* PdRh2 in Immm: MS2 DOS within ~0.2 eV of EF 1.605 states/eV per atom, mean carrier speed at the Fermi energy 3.265 10⁵ m/s
* ordered Sn0.375Ge0.625 in Amm2, orthorhombic: TPSS DOS within ~0.2 eV of EF 0.079 states/eV per atom
* Nb1 Ni1 in Pmma, orthorhombic: DFT (r2SCAN) DOS within ~0.2 eV of EF 1.056 states/eV per atom, mean carrier speed at the Fermi energy 3.137 10⁵ m/s, direction-averaged Drude plasma frequency 5.405 eV, directionally averaged resistivity–mean free path product 7.367 10⁻¹⁶ Ω m²
* Au5 Sc1 in F-43m, cubic, constrained to the YAu5 lattice: DFT (LDA) DOS within ~0.2 eV of EF 0.588 states/eV per atom
* N4 Ti4 Zr1 in I4/m, tetragonal, biaxially strained by -1.5% in the (001) plane: DFT (r2SCAN) DOS within ~0.2 eV of EF 0.481 states/eV per atom, E_strain 7.914 meV atom⁻¹, average in-plane stress (tensile positive) -7.822 GPa
* Hf2Nb2CN2 in Imm2: DFT (LDA) DOS within ~0.2 eV of EF 0.389 states/eV per atom
* A15 Ti3Au: DFT (LDA) DOS within ~0.2 eV of EF 0.933 states/eV per atom
* Rh1 Sc1 Si1 in P-62m, hexagonal: SCAN DOS within ~0.2 eV of EF 0.334 states/eV per atom
* Ag1 Pd1 Ti4 in Cmmm, orthorhombic: DFT (r2SCAN) DOS within ~0.2 eV of EF 0.517 states/eV per atom
* iron monosilicide in P6/mmm, hexagonal: DFT (LDA) DOS within ~0.2 eV of EF 0.829 states/eV per atom, maximum site-projected spin moment 1.040 μ_B
* BaLaZn3In in P3m1: LDA (VWN) DOS within ~0.2 eV of EF 0.805 states/eV per atom
* B2 Cr1 Fe1 in Amm2, orthorhombic: WC DOS within ~0.2 eV of EF 0.684 states/eV per atom, mean carrier speed at the Fermi energy 2.570 10⁵ m/s, spin polarization near EF -2.51 %, maximum site-projected spin moment 1.576 μ_B
* Mo2 Ru3 Ti1 in P4/mmm, tetragonal: WC DOS within ~0.2 eV of EF 0.857 states/eV per atom
* Mo1 Ni1 Ti1 in Fmmm, orthorhombic: hybrid DFT (HSE06) DOS within ~0.2 eV of EF 0.721 states/eV per atom
* tetragonal diiron boride, P = 8 GPa: DFT (r2SCAN) DOS within ~0.2 eV of EF 0.476 states/eV per atom, spin polarization near EF -46.04 %, maximum site-projected spin moment 2.440 μ_B; vs measured: Fe2B (tetragonal CuAl2-type, I4/mcm) at ambient pressure: ordered moment 1.9 μB (for Fe)
* platinum ditelluride in P-3m1, trigonal, under uniaxial strain of +0.5% in the [11-20] direction: hybrid DFT (HSE06) DOS within ~0.2 eV of EF 0.312 states/eV per atom, mean carrier speed at the Fermi energy 5.392 10⁵ m/s, E_strain 0.240 meV atom⁻¹, axial stress under uniaxial loading (tensile positive) 0.602 GPa
* Se1 Si1 Zr3 in Cmcm, orthorhombic: OFR2 DOS within ~0.2 eV of EF 0.528 states/eV per atom
* Ba1 Sc2 Y1 in P4/mmm, tetragonal: DFT-PBEsol DOS within ~0.2 eV of EF 2.053 states/eV per atom, mean carrier speed at the Fermi energy 1.876 10⁵ m/s, direction-averaged Drude plasma frequency 2.987 eV, in-plane Drude plasma frequency 3.301 eV, Drude plasma energy ħω_p along the c axis 2.228 eV, directionally averaged resistivity–mean free path product 13.49 10⁻¹⁶ Ω m²
* HfPdZn4 in P6/mmm: hybrid DFT (HSE06) DOS within ~0.2 eV of EF 0.217 states/eV per atom
* Al1 Au2 Mg1 in Fm-3m, cubic: N12 DOS within ~0.2 eV of EF 0.264 states/eV per atom, mean carrier speed at the Fermi energy 12.83 10⁵ m/s
* Se1 Si2 Te1 Zr2 in P4mm, tetragonal, biaxially strained by -1% in the (110) plane: hybrid DFT (HSE06) DOS within ~0.2 eV of EF 0.093 states/eV per atom, E_strain 2.210 meV atom⁻¹, average in-plane stress (tensile positive) -1.842 GPa
* Os1 V2 in P-3m1, trigonal: r2SCAN+SOC DOS within ~0.2 eV of EF 0.499 states/eV per atom
* Ra2LaMoO6 in Fm-3m: r2SCAN+SOC DOS within ~0.2 eV of EF 0.422 states/eV per atom
* Cu1 Zn3 in P6_3/mmc, hexagonal: HSEsol+SOC DOS within ~0.2 eV of EF 0.155 states/eV per atom